Calculated properties

CaTcF6 [R-3] (-3% biaxial strain in the (0001) plane) was studied in PBEsol (remark: doubtful: the average over energy may be far from the value at the Fermi level itself, and can even change the other way), where its density of states within about 0.2 eV of the Fermi level equals 1.861 states/eV per atom. Bi4S9Sb2 [No. 8] was studied in PET-OMat-S+D3(BJ) (machine-learned potential), where its volume equals 25 Å³/atom. B4Fe2Ti [No. 71] (lattice fixed to that of TiIr2B4) was studied in r²SCAN, where its spin polarisation near the Fermi level equals -21.83 % and its largest spin moment on one atom equals 2.522 μB. Within PBEsol+U, Cd3Tm [No. 221] (remark: without LO-TO splitting) is found to have a highest zone-center phonon frequency of 120 cm-1. Within GAM, Zr4FeAl2O [P-3m1] is found to have a theoretical band gap of 0.0 eV. O4PdTc [No. 14] was studied in PBEsol, where its density of states within about 0.4 eV of the Fermi level equals 0.543 states/eV per atom. AgIn5La [No. 123] ((001)-plane biaxial strain: -2.25%) was studied in HSE06, where its volume equals 25 Å³/atom. Hf4RhZr [No. 123] ([001] axis strained uniaxially by +0.5%) was studied in PET-OMAD-S (machine-learned potential), where its volume equals 20 Å³/atom. CPbTm3 [No. 221] was studied in r²SCAN, where its density of states within about 0.2 eV of the Fermi level equals 2.348 states/eV per atom, its spin polarisation near the Fermi level equals -96.58 % and its largest spin moment on one atom equals 1.627 μB. HfMo3N6W2 [No. 156] was studied in optB88-vdW, where its theoretical band gap equals 0.0 eV. Within PBEsol, AlMn3Ta2 [No. 123] ((110)-plane biaxial strain: -1.2%) is found to have a lattice constant a of 3.031 Å, a lattice constant c of 8.669 Å, a density of 11.55 g/cm³, a mean distance to the nearest neighbour of 2.553 Å, a shortest distance from Ta to its first shell of neighbours of 2.561 Å and a longest distance from Ta to its first shell of neighbours of 3.035 Å. Within RPA@r²SCAN, TeOBr4 [I4/m] is found to have a formation energy of -0.3 eV/atom. Hf2Lu2O7 [No. 12] was studied in PBEsol, where its formation energy equals -3.5 eV/atom. Within HSE06, Bi2LaLi2Na [No. 164] is found to have a mean electron effective mass of 0.37 m_e. CoMg4STe4 [No. 82] was studied in r²SCAN, where its volume equals 30 Å³/atom. Ba2MnO6W [No. 225] (at p = 10 GPa) was studied in r²SCAN, where its largest spin moment on one atom equals 4.446 μB. Experiment gives Ba2MnO6W (cubic double perovskite, Fm-3m) at ambient pressure an ordered moment of 4.5 μB (for Mn, 2 K, neutron powder diffraction). Within EAM (force field), Ag7Cu [No. 225] ((100)-plane biaxial strain: +2%) is found to have an energy relative to the unstrained cell of 6.311 meV/atom and a mean in-plane stress, positive in tension of 3.052 GPa. MoNbS8W2 [No. 25] was studied in r²SCAN, where its density of states within about 0.4 eV of the Fermi level equals 0.264 states/eV per atom. C2Ga2Nb5Ti [No. 38] (lattice fixed to that of Zr5TiGa2C2) was studied in r²SCAN, where its bulk modulus equals 63 GPa. Within r²SCAN, Ge4SSeTe2 [No. 123] is found to have a theoretical band gap of 0.0 eV. CoFe5Ni2 [No. 139] ((001)-plane biaxial strain: -2%) was studied in r²SCAN, where its net magnetic moment equals 2.1 μB/atom. As4GeS7 [No. 164] (lattice fixed to that of GeSb4S7) was studied in HSEsol, where its theoretical smallest direct gap equals 1.037 eV. Within EAM (force field), AgAl3Ti [No. 156] (at p = 10 GPa) is found to have a volume of 17 Å³/atom. AlFeMn6O2 [No. 225] was studied in r²SCAN, where its elastic constant C44 equals 81.53 GPa, its largest spin moment on one atom equals 3.378 μB, its Poisson's ratio (Hill average) equals 0.208, its longitudinal speed of sound in a polycrystal equals 5.637 km/s, its transverse speed of sound in a polycrystal equals 3.423 km/s and its elastic Debye temperature equals 485.4 K.